Calculated properties

Within MACE-MPA-0 (machine-learned potential), Mg2Y2Cu2AsP3 (Cm) is found to have a formation energy of -0.88 eV atom⁻¹.

Within GFN1-xTB (tight binding), AlB3N3As (R3m) is found to have a computed energy band gap of 0.63 eV.

Ba4PoTe3 (Pm-3m) was studied in optPBE-vdW, where its directional harmonic mean hole mass ⟨1/mh*⟩⁻¹ equals 0.381 m₀, its Hill shear modulus equals 16.69 GPa, its modulus of elasticity (Hill average) equals 41.97 GPa, its maximum phonon frequency at Γ (simulation cell) equals 95.92 cm-1, its mixing energy relative to BaPo and BaTe in the Fm-3m structure equals 2.663 meV/atom and its νH equals 0.257.

Mg2GeSe4 (I-42m) was studied in r²SCAN, where its cell parameter a equals 6.166 Å, its lattice constant c equals 10.20 Å, its density equals 3.746 g/cm3 and its avg. NN distance rNN equals 2.425 Å.

K4ZnP2 (R-3m) was studied in PBEsol+D3(BJ), where its V/N equals 31.3 Å^3/atom. Measurements on it find a volume of 34.53 Å³/atom (diffraction).

Within r²SCAN, TiNi4Cu (F-43m) (fixed ScNi4Cu cell) (remark: without LO-TO splitting) is found to have a maximum zone-center phonon frequency (no LO-TO splitting) of 404 cm-1.

GaSc2AlN4 (Cm) was studied in MS2, where its computed energy band gap equals 1.36 eV.

Zr2AuGa (I4/mmm) was studied in HSE06, where its V/N equals 19.2 Å^3/atom.